Calculated properties

Y$_{2}$CrN [R-3m], +3% biaxial strain in the (0001) plane / SevenNet-l3i5 (machine-learned potential) / cell volume per atom: 21.0 Å3/atom
Ca2BiSbO6 [R-3] / DFT-LDA / cell volume per atom: 13.6 Å3/atom
MgPb3SnS5 [R3m], -1.2% uniaxial strain along [0001] / GGA-PBEsol / cell volume per atom: 23.6 Å3/atom
ScCoIr$_{2}$B$_{2}$ [Cccm], +1% biaxial strain in the (010) plane / PET-OMat-S (machine-learned potential) / cell volume per atom: 12.4 Å3/atom
CaWO$_{4}$ [I4$_{1}$/a], +3% uniaxial strain along [001] / r2SCAN meta-GGA / cell volume per atom: 13.2 Å3/atom; vs expt.: unstrained CaWO4 (I41/a): volume = 13.04 Å³/atom (298 K, diffraction)
tetragonal KNbO$_{3}$, -1.5% uniaxial strain along [001] / r2SCAN meta-GGA / cell volume per atom: 12.9 Å3/atom; vs expt.: unstrained KNbO3 (P4mm): volume = 12.98 Å³/atom (diffraction)
Cs$_{2}$TlInTe$_{2}$ [Pm], 2 + 2 superlattice / r2SCAN meta-GGA / cell volume per atom: 45.8 Å3/atom
Cu2In4SbPTe4 [C222] / r²SCAN0 / cell volume per atom: 29.9 Å3/atom
ScAgTe$_{2}$ [P-3m1] / r2SCAN meta-GGA / cell volume per atom: 26.5 Å3/atom
Cs2CaI4 [I4/mmm], -0.8% biaxial strain in the (001) plane / GGA-PBEsol / cell volume per atom: 48.6 Å3/atom
InAlSn$_{2}$ [P4/mmm] / BEEF-vdW / cell volume per atom: 26.1 Å3/atom
AlBNP [P3m1] / vdW-DF-cx / cell volume per atom: 11.7 Å3/atom